{"formula": "SnGe2Te3", "sg": "Cm", "xc": "DFT (PBE)", "calculated band gap [eV]": 0.5}
{"formula": "cubic perovskite CaCsCl₃", "xc": "HSEsol", "calculated band gap [eV]": 6.5}
{"formula": "PtSi₂C₂Sn", "sg": "Imm2, no. 44", "case": "uniaxial strain ε = +2% along [100]", "xc": "optB88-vdW", "remark": "doubtful", "density of states within about 0.2 eV of the Fermi level [states/eV per atom]": 0.163}
{"formula": "Zr₂PbSnO₆", "sg": "Pmm2, no. 25", "xc": "DFT-LDA", "calculated smallest direct gap [eV]": 1.664}
{"formula": "FeScBi₂O₆", "sg": "Cm, no. 8", "xc": "DFT (PBE)", "remark": "doubtful", "electron effective mass [electron masses]": 2.93}
{"formula": "MoTaSe₄", "sg": "P2/m, no. 10", "xc": "DFT-LDA", "volume [Å³ per atom]": 20}
{"formula": "C15 Au₂Na", "experiment": "volume 20.16 Å³/atom (diffraction)", "xc": "MACE-MPA-0 (machine-learned potential)", "volume [Å³ per atom]": 21}
{"formula": "PbSi3", "sg": "P3m1", "xc": "vdW-DF-C09", "remark": "without LO-TO splitting", "highest zone-center phonon [cm⁻¹]": 442}
{"formula": "MnSr₂O₃", "sg": "C2/c, no. 15", "xc": "PBE+U", "formation energy [eV per atom]": -2.7}
{"formula": "CuS", "sg": "P42/mmc", "experiment": "CuS (P63/mmc): volume 17.04 Å³/atom (diffraction)", "xc": "DFT-LDA", "volume [Å³ per atom]": 17}
{"formula": "NbZrSr₂O₆", "sg": "I4/m, no. 87", "xc": "MACE-MPA-0 (machine-learned potential)", "volume [Å³ per atom]": 14}
{"formula": "SnSiO₄", "sg": "C2, no. 5", "case": "uniaxial strain ε = +0.5% along [010]", "xc": "DFT (PBE)", "volume [Å³ per atom]": 18}
{"formula": "Mn3Co4", "sg": "R-3m", "xc": "DFT-LDA", "lattice constant a [Å]": 2.393, "lattice constant c [Å]": 41.35, "density [g/cm³]": 9.731, "mean distance to the nearest neighbour [Å]": 2.382, "shortest distance from Co to its first shell of neighbours [Å]": 2.373, "longest distance from Co to its first shell of neighbours [Å]": 2.440}
{"formula": "Rh₃Nb", "sg": "Pm3̄m, no. 221", "case": "under an applied pressure of 7.5 GPa", "xc": "DFT (PBEsol)", "bulk modulus [GPa]": 318}
{"formula": "BiAgAuPd", "sg": "R3̄m, no. 166", "case": "under an applied pressure of 5 GPa", "xc": "DFT (PBE)", "density of states within about 0.2 eV of the Fermi level [states/eV per atom]": 0.297}
{"formula": "ZnCdMg₂O₄", "sg": "P4mm, no. 99", "xc": "DFT (PBEsol)", "electron effective mass [electron masses]": 0.24}